Computed values

formula  symmetry  lab value  method  remark  theoretical band gap [eV]
FeO  P42/mmc  -  r2SCANh  -  0.83
Li₇MgN₃  R3̄m, No. 166  -  DD-r2SCANH  -  3.43
CsTlTiO₃  Cmcm, No. 63  -  HSEsol  -  3.98
Sr₄Ta₂O₉  P3̄m1, No. 164  Sr4Ta2O9 (cubic): band gap 4.81 eV (powder)  HSE06  -  5.01
LiAgO  I4/mmm  -  r2SCAN+rVV10  -  1.49
chalcopyrite AgAlTe₂  -  band gap 2.27 eV (chalcopyrite, direct)  DD-r2SCANH with spin-orbit coupling  -  2.31
Mg(BF4)I  P3  -  HSE06  -  5.06
Pb₂Ti₄O₉F₂  C2/m, No. 12  optical gap 3.0 eV (at an unstated temperature, by diffuse reflectance spectroscopy)  HSE06  -  3.74
HgTl2SiPo4  I-42m  -  HSE06  -  0.29
HoNiGe  Pnma, No. 62  -  r²SCAN  4f levels left out  0.00
Rb₃IrO₄  I4/mmm, No. 139  -  PBE  -  0.23
NaVI₃  R3c, No. 161  -  r2SCAN+U+rVV10  -  2.26